Simulation summary

We ran DFT-LDA on neutral Li at an interstitial site in CsH in #187 (periodic cell with 36 atoms) and found that its computed widest gap near the Fermi level is 2.175 eV and its computed gap between filled and empty levels is 0.000 eV. In the lab, CsH (Fm-3m) shows a band gap of 4.4 eV (at zero pressure).
We ran r²SCANh on a neutral vacancy on the Se sublattice in ScInSe$_2$ in #166 (periodic cell with 28 atoms) and found that its computed widest gap near the Fermi level is 0.921 eV and its computed gap between filled and empty levels is 0.921 eV.
When a neutral vacancy on the Ba sublattice (next to 11 Ba and 1 La) in Ba$_8$La in #139 (supercell of 27 atoms, under lanthanum-rich conditions) is calculated with r2SCAN meta-GGA, the formation energy is 1.23 eV.
When F replacing B in W$_2$B in #140 (1 out of 8) is calculated with DFT (PBEsol), the substitution energy is 3.52 eV.
We ran PET-OMat-S (machine-learned potential) on Ge replacing Te in moncheite (PtTe$_2$) (1 out of 18) and found that its substitution energy is 0.39 eV.
When a (100)-oriented surface of Mn$_4$RhCo$_3$ in #139 (10.1-Å-thick slab) is calculated with r²SCAN+rVV10, the density of states within about 0.2 eV of the Fermi level is 0.705 states/eV per atom, the spin polarisation near the Fermi level is 52.02 % and the largest spin moment on one atom is 3.782 μB.
We ran HSE06 hybrid DFT on GaSb in I-4m2 and found that its computed band gap is 0.00 eV. Measurements on GaSb (phase not stated) find a band gap of 0.68 eV (300 K, thermal band gap).
We ran PBEsol+DMFT on CoPt$_5$ in #65 and found that its largest lasting moment of a d shell in the paramagnet is 1.794 μB, its largest instantaneous moment of a d shell is 1.998 μB and its mass enhancement of the quasiparticles is 2.849.
When a neutral vacancy on the P sublattice (site 1 of 6) in In$_6$AlP$_6$Sb in #160 (42-site supercell, all Δμ = 0 relative to the elemental phases) is calculated with PET-OMat-S (machine-learned potential), the formation energy is 2.13 eV.
When Ba$_2$SrMnS$_6$ in #225 is calculated with r2SCAN meta-GGA, the computed band gap is 0.00 eV.
When a (010)-oriented surface of Fe$_3$Si$_4$ in #12 (9.0-Å-thick slab) is calculated with HISS (remark: doubtful: it includes the strain energy of another functional's geometry), the surface energy is 1.52 J/m2.
When a neutral Ru-on-Au antisite in RuAuZn$_2$ in #123 (periodic cell with 32 atoms) is calculated with DFT (PBEsol), the density of states within about 0.4 eV of the Fermi level is 0.624 states/eV per atom.
We ran r2SCAN meta-GGA on a neutral vacancy on the Mg sublattice (next to 4 Ag, 8 Mg and 2 Zn) in ordered Mg$_{2.5}$Zn$_{0.5}$Ag in #55 (periodic cell with 32 atoms) and found that its density of states within about 0.4 eV of the Fermi level is 0.287 states/eV per atom.
We ran WC on As substituting for Se (9-fold site) in BaTiSe3 in P3m1 (5.56% As) and found that its computed widest gap near the Fermi level is 0.338 eV and its computed gap between filled and empty levels is 0.000 eV. In the lab, undoped BaTiSe3 (P31c) shows a band gap of 0.2 eV (lowest absorption edge in polarised infrared transmission).
When Br replacing S in 2H-NbS$_2$ (with 6.25% bromine) is calculated with PBEsol+DMFT, the largest lasting moment of a d shell in the paramagnet is 0.222 μB and the largest instantaneous moment of a d shell is 1.693 μB.
We ran r2SCAN meta-GGA on a neutral Cr-on-Co antisite in CrCoAl$_5$ in #123 (periodic cell with 28 atoms) and found that its mean outward shift of the defect site's first shell of neighbours is 0.053 Å and its largest shift of a host atom is 0.064 Å.
We ran HSE06 hybrid DFT on Y$_2$Ni$_2$O$_5$ in #84 and found that its formation energy is -2.60 eV/atom.
We ran MACE-MPA-0 (machine-learned potential) on Zr$_2$ZnO in #63 and found that its volume is 15.9 Å³/atom.
When Sc$_4$Cr$_2$MnReC$_2$Si$_4$ in #1 is calculated with DFT (PBEsol), the magnetic moment is 0.03 μB/atom.
When RbNpCuS$_3$ in #63 is calculated with r2SCAN meta-GGA (remark: doubtful: it includes the strain energy of another functional's geometry), the formation energy is -1.56 eV/atom.
When In replacing Cr in hexagonal Cr$_2$N (1 out of 18) is calculated with DFT (PBEsol), the substitution energy is 3.16 eV.
We ran DFT-LDA on Mg$_3$Zn$_{18}$S$_9$P$_2$Te$_{10}$ in #8 (two dopants in close proximity) (remark: doubtful: it includes the strain energy of another functional's geometry) and found that its interaction energy of the pair (negative for attraction) is 0.125 eV.
When TiTa$_2$Ge$_3$Si$_3$ in #5 is calculated with DFT (PBEsol), the volume is 14.9 Å³/atom.
We ran r2SCAN meta-GGA on F replacing O (site 3 of 6) in BaLaZnNbO$_6$ in #1 (1 out of 24) and found that its net spin moment of the cell is 1 μB and its largest spin moment on one atom is 0.474 μB.
We ran HSE06 hybrid DFT on a neutral vacancy on the Ge sublattice (site 2 of 4) in ordered GeS$_{0.25}$Se$_{0.75}$ in #7 (32-site supercell, all Δμ = 0 relative to the elemental phases) (remark: doubtful: it includes the strain energy of another functional's geometry) and found that its formation energy is 1.31 eV.
When Mg$_2$YCu$_2$Ge$_2$ in #166 is calculated with DFT (PBEsol), the lowest optical phonon at the zone centre (negative if imaginary) is 71.96 cm⁻¹.
When a (110)-oriented surface of HfAu$_5$ in #12 (14.4-Å-thick slab) is calculated with DFT (PBEsol), the density of states within about 0.2 eV of the Fermi level is 0.436 states/eV per atom.
When a (110)-oriented surface of Ca$_3$MgIn$_4$ in #123 (10.5-Å-thick slab) is calculated with r2SCAN meta-GGA (remark: doubtful: the cells may differ in a second way, such as a distortion that only some of them made, so their differences needn't come from the stated change), the surface energy is 0.60 J/m2.
When a neutral S-on-Mo antisite (next to 2 S and 4 Se) in WMo3S3Se5 in Cm (24-atom cell, from the pure elements) is calculated with vdW-DF-cx (remark: doubtful: it includes the strain energy of another functional's geometry), the formation energy is 4.78 eV.
We ran r2SCAN meta-GGA on a neutral vacancy on the In sublattice (next to 4 As) in ordered InAs$_{0.8}$Sb$_{0.2}$ in #8 (30-site supercell, all Δμ = 0 relative to the elemental phases) (remark: doubtful) and found that its formation energy is 3.75 eV.
When a neutral vacancy on the Te sublattice in ordered La$_2$AsTe$_{0.5}$S$_{0.5}$ in #74 (periodic cell with 32 atoms) is calculated with DFT-LDA, the density of states within about 0.4 eV of the Fermi level is 0.435 states/eV per atom.
When β-MgMoO$_4$ in #12 is calculated with HSE06 hybrid DFT, the computed widest gap near the Fermi level is 5.393 eV and the computed gap between filled and empty levels is 5.393 eV. Experiment gives it a band gap of 4.97 eV (single crystal, optical absorption edge).